Simulation summary

* PdNi3Ge4 in Pm, at 10 gigapascals: LDA theoretical band gap 0.0 eV
* CsCaIBr2 in P4/mmm: PBE theoretical smallest direct gap 4.318 eV
* SnO in Pmn21: rev-vdW-DF2 density 5.873 g/cm³, mean distance to the nearest neighbour 2.149 Å, lattice constant a 3.365 Å, lattice constant b 5.863 Å, lattice constant c 3.861 Å, shortest distance from Sn to another atom 2.149 Å; vs expt.: SnO (P4/nmm): density 6.53 g/cm³ (specific gravity)
* RuIr in P-6m2, (0001) biaxial strain, ε = -1.2%: CHGNet 0.3.0 (machine-learned potential) (remark: without LO-TO splitting) top optical phonon 146 cm-1
* Ni4AgAuSn2 in P4/mmm, -1.5% biaxial strain in the (001) plane: PBE lattice constant a 4.309 Å, lattice constant c 6.397 Å, density 10.86 g/cm³, mean distance to the nearest neighbour 2.681 Å, shortest distance from Ni to its first shell of neighbours 2.679 Å, longest distance from Ni to its first shell of neighbours 2.687 Å
* Ta2NbW2C5 in R-3m, at 10 gigapascals: MS2 density of states within about 0.2 eV of the Fermi level 0.310 states/eV per atom
* Mn3IrCu2Al6 in P2/m, at 4.5 gigapascals: LDA net moment 0.5 μB/atom
* half-Heusler titanium cobalt antimonide, (111) biaxial strain, ε = -1%: GW (G0W0 from PBEsol) theoretical band gap 1.4 eV
* Sn3PtS8, freestanding sheet: PBE ionization energy 6.5 eV
* NbSi in Cmmm: LAK volume 16 Å³/atom
* Gd2O3 in P-4m2: AM05+U net moment 2.8 μB/atom
* Hf7CN6 in R-3m, (0001) biaxial strain, ε = +2%: SCAN density of states within about 0.4 eV of the Fermi level 0.282 states/eV per atom
* HfVSe4 in Cmmm, uniaxially strained by +3% along [100], zero transverse strain: PET-OMat-S (machine-learned potential) energy relative to the unstrained cell 10.04 meV/atom, uniaxial stress, positive in tension 4.221 GPa
* SrBiCuS3 in Cmcm: MACE-MPA-0 (machine-learned potential) (remark: without LO-TO splitting) top optical phonon 280 cm-1
* BaSrZr2O6 in Amm2, +1.2% [001] uniaxial strain: PBEsol energy relative to the unstrained cell 1.213 meV/atom, uniaxial stress, positive in tension 2.271 GPa
* As (arsenic), freestanding sheet: LDA (remark: doubtful) work function 4.1 eV
* InGaCl2Br2 in C2/m: rev-vdW-DF2 theoretical band gap 1.8 eV
* CaOsS3 in I4/mcm: MACE-MPA-0 (machine-learned potential) energy of formation -0.7 eV/atom
* HfNbSi2 in Pmc21: PBEsol (remark: doubtful: it includes the strain energy of another functional's geometry) energy of formation -0.8 eV/atom
* AlB2-type scandium diboride, -1.5% [1-100] uniaxial strain: r2SCAN volume 10 Å³/atom; vs expt.: unstrained ScB2 (P6/mmm): volume 10.08 Å³/atom (diffraction)
* rock-salt TiN in Fm-3m, +0.5% uniaxial strain along [001]: LDA density 5.624 g/cm³, mean distance to the nearest neighbour 2.086 Å, shortest distance from Ti to its first shell of neighbours 2.086 Å, longest distance from Ti to its first shell of neighbours 2.099 Å, mean transverse strain -0.093 %; vs expt.: unstrained TiN (Fm-3m): density 5.43 g/cm³ (theoretical density)
* Ge2InSbTe5 in P3m1, +1.5% [1-100] uniaxial strain: rev-vdW-DF2 volume 31 Å³/atom
* fluorite-type nickel disilicide, -1.5% [110] uniaxial strain: GFN1-xTB (tight binding) energy relative to the unstrained cell -1.783 meV/atom, uniaxial stress, positive in tension 1.067 GPa
* AlBN2 in P-4m2, (001) biaxial strain, ε = -2.4%: HSE06@PBE theoretical band gap 4.5 eV
* VNbS4 in Cmmm, +3% biaxial strain in the (001) plane: PBE longest distance from Nb to its first shell of neighbours 2.587 Å, strain normal to the (001) plane -1.656 %
* HfTi3N4 in Pm-3m: LDA Poisson's ratio (Hill average) 0.232, longitudinal speed of sound in a polycrystal 8.424 km/s, transverse speed of sound in a polycrystal 4.978 km/s, elastic Debye temperature 768.5 K
* Pb2TiSnO6 in P4mm, ε_biax = +3.6% in the (110) plane, all other strains zero: PBEsol mean electron mass 0.47 m_e
* AuBiSSe in R3m, at 3 GPa: rSCAN mean electron mass 0.22 m_e
* Ba2SnTiO6 in P4/mmm, ε_biax = +4.5% in the (001) plane, all other strains zero: PET-OMat-S (machine-learned potential) lowest optical phonon at the zone centre (negative if imaginary) -368.8 cm⁻¹
* SrHgPCl in Pmm2: PBE bulk modulus 22 GPa
* TiSiC2 in P63mc: r2SCAN (remark: doubtful: it includes the strain energy of another functional's geometry) energy relative to the P3m1 order with 25% unlike pairs 52.37 meV/atom
* W4Mo2Ir3Ag3 in Pm, (001) biaxial strain, ε = -3%: optB88-vdW theoretical band gap 0.0 eV